DFT results

| Compound | Space group | System | Functional | Remark | Result | lab value |
|---|---|---|---|---|---|---|
| Cu$_3$Nb$_2$O$_8$ | P$\bar{1}$, no. 2 | - | r²SCAN+D3(BJ) | not the ground state | calculated widest gap near the Fermi level 1.111 eV; calculated gap between filled and empty levels 0.718 eV | Cu3Nb2O8 (P-1): band gap 2.5 eV (film, 145 nm, 295 K, UV-vis absorption edge) |
| SrPtH4 | Immm | - | DFT (PBEsol) | - | calculated widest gap near the Fermi level 1.264 eV; calculated gap between filled and empty levels 1.264 eV | - |
| ordered PbS$_{0.5}$Te$_{0.5}$ | P$\bar{1}$, no. 2 | tin on the lead site ($\mathrm{Sn_{Pb}}$) (next to 4 S and 2 Te), 1 in 16 | DFT-LDA | - | calculated widest gap near the Fermi level 0.423 eV; calculated gap between filled and empty levels 0.423 eV | - |
| Sr$_2$TlSbO$_6$ | R$\bar{3}$, no. 148 | - | TASK | - | calculated widest gap near the Fermi level 1.899 eV; calculated gap between filled and empty levels 1.899 eV | - |
| CsCrVCl$_6$ | P312, no. 149 | neutral vacant chlorine site ($\mathrm{Va_{Cl}}$), 27-atom cell | r²SCAN+rVV10 | - | calculated widest gap near the Fermi level 0.685 eV; calculated gap between filled and empty levels 0.497 eV | - |
| MnVP2O8F2 | P-1 | neutral Mn-on-P antisite, 28-atom cell | r2SCAN meta-GGA | - | calculated widest gap near the Fermi level 0.681 eV; calculated gap between filled and empty levels 0.681 eV | - |
| Y2ScAlO6 | R-3 | Pb substituting for Sc, 1 in 4 | revM11 | doubtful | calculated widest gap near the Fermi level 6.167 eV | - |
| ordered Mg$_{0.625}$Zn$_{0.375}$O | P2/m, no. 10 | neutral vacant oxygen site ($\mathrm{Va_{O}}$) (site 4 of 4), 32-atom cell | vdW-DF2 | - | calculated widest gap near the Fermi level 1.761 eV; calculated gap between filled and empty levels 1.761 eV | - |
| SrRu$_2$O$_6$ | P$\bar{3}$1m, no. 162 | manganese on the ruthenium site ($\mathrm{Mn_{Ru}}$), 1 in 6 | HSE06 hybrid DFT | doubtful: the cells may be in different spin or electronic states, so their differences needn't come from the stated change | calculated widest gap near the Fermi level 1.442 eV | undoped SrRu2O6 (P-31m): band gap 0.4 eV (single crystal, 10 K, Ru L3 RIXS) |
| ordered Mg$_{0.125}$Zn$_{0.875}$O | R3m, no. 160 | nickel on the zinc site ($\mathrm{Ni_{Zn}}$) (site 4 of 7), 1 in 21 | HISS | - | calculated widest gap near the Fermi level 2.944 eV; calculated gap between filled and empty levels 2.944 eV; net spin moment of the cell 2 μB; largest spin moment on one atom 1.741 μB | - |
| MgCd5S2Te4 | P1 | Ga substituting for Cd (site 4 of 5), 1 in 10 | vdW-DF-cx | - | calculated widest gap near the Fermi level 0.225 eV; calculated gap between filled and empty levels 0.000 eV | - |
| RbGaSbH | P3m1, no. 156 | - | M05-2X | - | calculated widest gap near the Fermi level 3.887 eV; calculated gap between filled and empty levels 3.887 eV | - |
| orthorhombic MgGeN$_2$ | - | - | PBE0 | - | calculated widest gap near the Fermi level 4.858 eV; calculated gap between filled and empty levels 4.858 eV | MgGeN2 (Pna21): band gap 4.28 eV (film, optical transmittance) |
| Mg2Al4Si5O18 | Cccm | - | evGW0@r²SCAN | - | calculated widest gap near the Fermi level 8.260 eV; calculated gap between filled and empty levels 8.260 eV | - |
| Sr$_2$CaPbS$_4$ | P2/m, no. 10 | aluminum on the lead site ($\mathrm{Al_{Pb}}$), 16.7% Al | HSE06 hybrid DFT | - | calculated widest gap near the Fermi level 1.680 eV; calculated gap between filled and empty levels 0.824 eV; net spin moment of the cell 1 μB; largest spin moment on one atom 0.414 μB | - |
| ordered W$_{0.25}$Mo$_{0.75}$S$_2$ | P$\bar{6}$m2, no. 187 | - | DFT-LDA | - | calculated widest gap near the Fermi level 0.819 eV; calculated gap between filled and empty levels 0.819 eV | - |